Task: estimate the DFT (PBEsol) result for Pb2ZrTiO6 in P4mm.
Answer: ε_s 128
In the lab, PbZr0.5Ti0.5O3 (tetragonal perovskite, mainly c-axis oriented, slight rhombohedral content, P4mm) shows a static permittivity of 250 (film, along c, 300 K, LCR meter).

Q: What does DFT (PBEsol) give for HfZrTi2O8 in Cm (uniaxially strained by -3% along [010], zero transverse strain)?
A: The ε_s is 18.

Task: estimate the DFT (PBEsol) result for orthorhombic BaBr2 in Pnma.
Answer: ε_s 11

Task: estimate the DFT (PBE) result for 8H-ZnS in P63mc.
Answer: ε_s 9
Measurements on ZnS (F-43m) find a static permittivity of 8.9 (300 K, oscillator fit to infrared reflectivity).

Task: estimate the DFT (PBE) result for wurtzite BAs (-2% (0001) biaxial strain).
Answer: ε_s 10

Task: estimate the DFT (PBEsol) result for MgZnO2 in Pm (+2.25% [001]/[010] shear strain).
Answer: ε_s 8

Q: What does DFT (r2SCAN) give for GaAlBN3 in P3m1?
A: The ε_s is 12.

Task: estimate the DFT (PBEsol) result for HfSnSi2O8 in I-4m2.
Answer: ε_s 12

Q: What does DFT (PBEsol) give for MgZnSe2 in P3m1 (+2.25% uniaxial strain along [0001])?
A: The ε_s is 9.

Task: estimate the DFT (PBE) result for ScGaN2 in P3m1 (+1% (11-20) biaxial strain).
Answer: ε_s 13

Task: estimate the DFT (PBE) result for HfZrO4 in P-4m2 (remark: doubtful).
Answer: ε_s 138
In the lab, Hf0.5Zr0.5O2 (orthorhombic Pca2_1 (ferroelectric), Pca21) shows a static permittivity of 32 (film, 10 nm, 300 K, capacitance-electric field measurement).

Q: What does DFT (r2SCAN) give for Sc4InAlN6 in C2/m?
A: The ε_s is 43.